{"formula": "HgCd₆Te₇", "sg": "I4̄m2", "xc": "r²SCAN", "volume per atom [Å3/atom]": 35}
{"formula": "Ba3Au2Zn2P4", "sg": "P-3m1", "xc": "LDA", "mean density of states in a window of roughly ±0.4 eV centred on EF [states/eV per atom]": 0.157}
{"formula": "SiTe", "sg": "Cm", "xc": "LDA", "volume per atom [Å3/atom]": 29}
{"formula": "BaCO₃", "sg": "R32", "xc": "PBEsol", "volume per atom [Å3/atom]": 17, "expt.": "BaCO3 (Pnma): volume 15.19 Å³/atom (diffraction)"}
{"formula": "Co6CuAu", "sg": "P2/m", "xc": "PBEsol", "enthalpy of formation [eV per atom]": 0.2}
{"formula": "Mn₃GeN₂", "sg": "P6₃/mmc", "xc": "r²SCAN", "volume per atom [Å3/atom]": 11}
{"formula": "C₅₄H₅₈Sn₂", "sg": "P1̄", "xc": "rVV10", "calculated energy gap [eV]": 0.7}
{"formula": "C₂H₈ClN₅O", "sg": "P1̄", "case": "ε_[001] = -4.5%, uniaxial", "xc": "LDA", "remark": "doubtful", "mh* (harmonic average over directions) [m_0]": 5.211}
{"formula": "C₄Cl₆", "sg": "C2/m", "case": "under an applied pressure of 3 GPa", "xc": "HSE06+D3", "unit-cell edge length a [Å]": 7.669, "cell length b [Å]": 9.264, "c [Å]": 5.640, "volumetric mass density [g cm⁻³]": 2.230, "average nearest-neighbor distance [Å]": 1.585, "shortest Cl–neighbor distance in the first coordination shell [Å]": 1.756}
{"formula": "SrMnIn₃", "sg": "Pm3̄m", "case": "ε_[001] = -1%, uniaxial", "xc": "PBEsol", "largest local spin magnetic moment μ_spin [μB]": 2.290, "E_strained − E_unstrained [meV per atom]": 1.327, "uniaxial stress σ (positive in tension) [GPa]": -1.535}
{"formula": "Pt₂PdFe₉", "sg": "P4/mmm", "xc": "EAM (force field)", "wavenumber of the lowest-lying optical phonon at the Brillouin zone centre (negative if imaginary) [cm-1]": 73.37}
{"formula": "Mn₂CuGe", "sg": "P4/mmm", "case": "magnetic configuration: parallel", "xc": "AM05", "volume per atom [Å3/atom]": 12}
{"formula": "HgPbSSe", "sg": "P2/m", "case": "under an applied pressure of 4.5 GPa", "xc": "PBEsol", "volume per atom [Å3/atom]": 23}
{"formula": "Sc4ZnAuAg6", "sg": "I4mm", "xc": "r²SCAN", "mean density of states in a window of roughly ±0.4 eV centred on EF [states/eV per atom]": 0.315}
{"formula": "Au₃PS₄", "sg": "P4̄3m", "xc": "r²SCAN", "remark": "without LO-TO splitting", "top zone-centre optical mode [cm-1]": 423}
{"formula": "La12PdAuIn4", "sg": "P-62m", "case": "-2.25% biaxial strain in the (0001) plane", "xc": "r²SCAN", "unit-cell edge length a [Å]": 8.889, "c [Å]": 8.356, "volumetric mass density [g cm⁻³]": 7.056, "average nearest-neighbor distance [Å]": 3.222, "shortest In–neighbor distance in the first coordination shell [Å]": 3.388, "maximum distance from In to its first-shell neighbors [Å]": 3.878}
{"formula": "W₂CoCuAl₄", "sg": "R3̄m", "xc": "EAM (force field)", "volume per atom [Å3/atom]": 16}
{"formula": "Sr₂Pd₄As₃Bi", "sg": "P4̄m2", "xc": "PET-MAD-S 1.6 (machine-learned potential)", "K0 [GPa]": 87}
{"formula": "Ba₅SrLa₂Zn₈", "sg": "I4/mmm", "xc": "HSE12", "volume per atom [Å3/atom]": 32}
{"formula": "Rb₃NbO₄", "sg": "I4̄2m", "case": "(100) in-plane biaxial strain of +3%", "xc": "r²SCAN", "E_strained − E_unstrained [meV per atom]": 4.256, "avg. in-plane stress (+ = tension) [GPa]": 0.977}
{"formula": "Be8CoIrAl2", "sg": "P-4m2", "case": "at 3 GPa", "xc": "r²SCAN", "remark": "doubtful", "conduction-band effective mass [m_0]": 0.36}
{"formula": "Fe3Ir2PdNi6", "sg": "Pmm2", "case": "-2.4% biaxial strain in the (001) plane", "xc": "PBEsol", "maximum distance from Ni to its first-shell neighbors [Å]": 2.633, "strain component in the direction normal to (001) [%]": 2.645}
{"formula": "Cu₂InGaS₄", "sg": "I4̄2m", "case": "under an applied pressure of 1.5 GPa", "xc": "PBEsol", "conduction-band effective mass [m_0]": 0.08}
{"formula": "HfZr₃Si₂Ge₂", "sg": "Pm", "xc": "r²SCAN", "volume per atom [Å3/atom]": 18}